First-principles data

CdZnO2 in P-4m2 by PBE → density ρ 5.981 g cm⁻³, mean NN distance 2.069 angstrom, a 3.424 angstrom, lattice constant c 4.968 angstrom, O-site bond length averaged over the 4 nearest neighbours 2.120 angstrom
SnPtSe4 (tin platinum selenide), 2D slab, under an in-plane biaxial strain of -1% by PET-MAD-S 1.6 (machine-learned potential) → strain-induced change in total energy 2.288 meV/atom, average in-plane stress (tensile positive) -0.893 N/m
monoclinic P2Pb2S7 in C2, uniaxial [001] strain of -0.5% by PBEsol → longest P bond length in the first coordination shell 2.151 angstrom, mean transverse normal strain 0.254 %
orthorhombic GeO6Si2 in C222, uniaxial [001] strain of +0.5% by r2SCAN → a 5.110 angstrom, b 9.002 angstrom, lattice constant c 5.686 angstrom, density ρ 2.854 g cm⁻³, mean NN distance 1.623 angstrom, shortest Ge nearest-neighbour distance 1.727 angstrom
TiSi2O6 in C222, on the lattice of Si2GeO6 by PBEsol → orientationally averaged effective hole mass (harmonic average) 2.002 m₀
α-BeI2 in Ibam by LDA (remark: without LO-TO splitting) → highest Γ-point phonon frequency 503 cm⁻¹
FeSi-type CoGe by PBEsol → a 4.568 angstrom, density ρ 9.166 g cm⁻³, mean NN distance 2.361 angstrom [expt.: a = 4.631 Å (B20 (FeSi type), X-ray powder diffraction); CoGe (Ni3Sn4 type, C2/m): density 8.24 g/cm³ (pycnometric)]
zinc-blende MgS by PBE (remark: without LO-TO splitting) → highest Γ-point phonon frequency 325 cm⁻¹ [expt.: MgS (Fm-3m): highest zone-centre phonon 240 cm⁻¹ (infrared spectroscopy)]
HfSi2Ge3 in Cm by PBEsol → density ρ 6.273 g cm⁻³, mean NN distance 2.442 angstrom, a 17.91 angstrom, b 3.804 angstrom, lattice constant c 7.634 angstrom, conventional unit-cell parameter β 112.9 °
InSe, sheet, +1% biaxial strain in its plane by HSE06@PBE → electron affinity (EA) 3.4 eV
NaRb3H4 in C2 by PBEsol (remark: doubtful: it includes the strain energy of another functional's geometry) → energy relative to the ordered Pmmm structure -6.913 meV/atom
Mn3NiN in Pm-3m by SevenNet-l3i5 (machine-learned potential) → cell volume per atom 11 A^3/atom [expt.: volume 11.74 Å³/atom (diffraction)]
monoclinic MgNiO2 (magnesium nickel oxide) in C2/m by LDA (remark: not the ground state) → maximum local spin moment 1.519 μ_B
tetragonal Sr2HfNbO6 (strontium hafnium niobium oxide) in P4/mmm by rVV10 → cell volume per atom 14 A^3/atom
trigonal Se in P3121 by PBE → C13 9.22 GPa, C33 70.62 GPa, C44 11.75 GPa, Poisson's ratio (Voigt–Reuss–Hill average) 0.224 [expt.: C13 20.2 GPa (at room temperature, on a single crystal), C33 74.1 GPa, C44 18.3 GPa (single crystal), Poisson's ratio 0.27 (from measured elastic constants, ultrasonic)]
trigonal Hf4S2Se3Te3 in P3m1 by PBE+D3(BJ) → cell volume per atom 25 A^3/atom